MACE-MPA-0 (machine-learned potential) predicts that TaRh5 intermetallic (Cmmm) has a VRH shear modulus G of 133.8 GPa, a Hill Young's modulus EH of 344.8 GPa, a Poisson's ratio from the Hill-averaged bulk and shear moduli of 0.289, a speed of sound (longitudinal, polycrystalline) of 5.856 km/s, a S-wave velocity of the polycrystalline material of 3.191 km/s and a Debye temperature derived from elastic moduli of 433.1 K.
PBEsol predicts that WRhPd6 intermetallic (P4/mmm) has a cell volume per atom of 14.5 Å^3/atom.
PBEsol gives V5CdC2 (vanadium cadmium carbide) (Immm) a frequency of the lowest Γ-point optical mode (negative values denote imaginary frequencies) of 152.6 cm⁻¹.
HSE06+D3(BJ) gives hafnium pentatelluride (Cmcm) (-4.5% axial strain in the [100] direction) a calculated band-gap energy of 0.00 eV. In experiments on unstrained HfTe5 (Cmcm), the band gap is 0.03 eV (single crystal, 185 K, ARPES).
PET-MAD-S 1.6+D3(BJ) (machine-learned potential) predicts that selenium trioxide (P-421c) (P = 2 GPa) has a cell volume per atom of 13.5 Å^3/atom. In experiments on SeO3 (P-421c) at ambient pressure, the volume is 15.32 Å³/atom (diffraction).
HSE06+D3 gives C6H6N4O2 (P-1) (P = 4 GPa) a lattice parameter a of 4.824 Å, a lattice parameter b of 6.770 Å, a c of 9.466 Å, a calculated density of 1.924 g cm⁻³, a mean NN distance of 1.150 Å and a minimum first-shell distance around N of 1.011 Å. When C6H6N4O2 (P-1) is measured, a = 5.025, b = 7.098, c = 10.12 Å (single crystal, 153 K, single-crystal diffraction, on the paper's own axes).
r²SCAN predicts that CaMg3La2Ni4 intermetallic (C222) (lattice fixed to that of CaMg3La2Pt4) has a mean NN distance of 2.716 Å and an average distance from the Ni site to its 9 nearest neighbors of 2.962 Å.
PBEsol predicts that In5GaAlN7 (indium gallium aluminum nitride) (R3m) has a cell volume per atom of 11.5 Å^3/atom.